Simulation summary

1. FeCoNi (space group P3m1, trigonal): EAM (force field) elastic stiffness constant C44 49.00 GPa, Poisson's ratio (Voigt–Reuss–Hill average) 0.340, longitudinal sound speed in the polycrystalline material 5.180 km s⁻¹, vt (polycrystal) 2.548 km s⁻¹, θD^el 381.1 K [lab value: FeCoNi (alloy, Fm-3m): Poisson's ratio = 0.34 (isotropic average from single-crystal sound velocities)]
2. Ga3AlN3P (space group P3m1, trigonal): PET-MAD-S 1.6 (machine-learned potential) elastic stiffness constant C44 67.53 GPa
3. InGaAlP3 (space group P3m1, trigonal): SevenNet-0 (machine-learned potential) elastic stiffness constant C44 25.52 GPa, Poisson's ratio (Voigt–Reuss–Hill average) 0.319, Vickers hardness HV from an empirical formula 4.402 GPa, longitudinal sound speed in the polycrystalline material 5.424 km s⁻¹, vt (polycrystal) 2.797 km s⁻¹, θD^el 329.7 K
4. Zn2HfGeO6 (space group R3, rhombohedral): MACE-MPA-0 (machine-learned potential) elastic stiffness constant C44 84.43 GPa, Poisson's ratio (Voigt–Reuss–Hill average) 0.279, longitudinal sound speed in the polycrystalline material 6.191 km s⁻¹, vt (polycrystal) 3.430 km s⁻¹, θD^el 513.0 K
5. Al3As2Sb (space group P3m1, trigonal): PET-OMAD-S (machine-learned potential) elastic stiffness constant C44 29.76 GPa, Poisson's ratio (Voigt–Reuss–Hill average) 0.272, Vickers hardness HV from an empirical formula 4.926 GPa, longitudinal sound speed in the polycrystalline material 5.150 km s⁻¹, vt (polycrystal) 2.884 km s⁻¹, θD^el 327.4 K
6. In2AlSb3 (space group P3m1, trigonal): DFT (PBEsol) elastic stiffness constant C44 20.31 GPa, Poisson's ratio (Voigt–Reuss–Hill average) 0.286, Vickers hardness HV from an empirical formula 3.473 GPa, longitudinal sound speed in the polycrystalline material 3.825 km s⁻¹, vt (polycrystal) 2.092 km s⁻¹, θD^el 217.1 K
7. VW2N3 (space group R32, rhombohedral): SevenNet-l3i5 (machine-learned potential) elastic stiffness constant C44 98.37 GPa, Poisson's ratio (Voigt–Reuss–Hill average) 0.336, longitudinal sound speed in the polycrystalline material 6.186 km s⁻¹, vt (polycrystal) 3.075 km s⁻¹, θD^el 478.4 K
8. Al6P5As (space group P3m1, trigonal): PET-OMAD-S (machine-learned potential) elastic stiffness constant C44 36.87 GPa
9. rock-salt TiN (space group Fm-3m): DFT (PBE) elastic stiffness constant C44 163.7 GPa, Poisson's ratio (Voigt–Reuss–Hill average) 0.226, longitudinal sound speed in the polycrystalline material 9.945 km s⁻¹, vt (polycrystal) 5.917 km s⁻¹, θD^el 917.1 K [lab value: C44 = 163 GPa (cubic), Poisson's ratio = 0.25, longitudinal speed of sound = 9.4 km/s (Brillouin scattering), transverse speed of sound = 5.72 km/s (Brillouin scattering), Debye temperature = 636 K (B1, calorimetric, computed per mole of metal atoms, not per mole of all atoms, low-temperature specific heat)]
10. ZrOS (space group P213): DFT (PBE) elastic stiffness constant C44 53.19 GPa, Poisson's ratio (Voigt–Reuss–Hill average) 0.327, longitudinal sound speed in the polycrystalline material 6.418 km s⁻¹, vt (polycrystal) 3.252 km s⁻¹, θD^el 432.6 K
11. In2TeSe (space group R3m): rVV10 elastic stiffness constant C44 10.02 GPa, Poisson's ratio (Voigt–Reuss–Hill average) 0.281
12. BaLaCu2O6 (space group P4/mmm): SevenNet-0 (machine-learned potential) elastic stiffness constant C44 58.57 GPa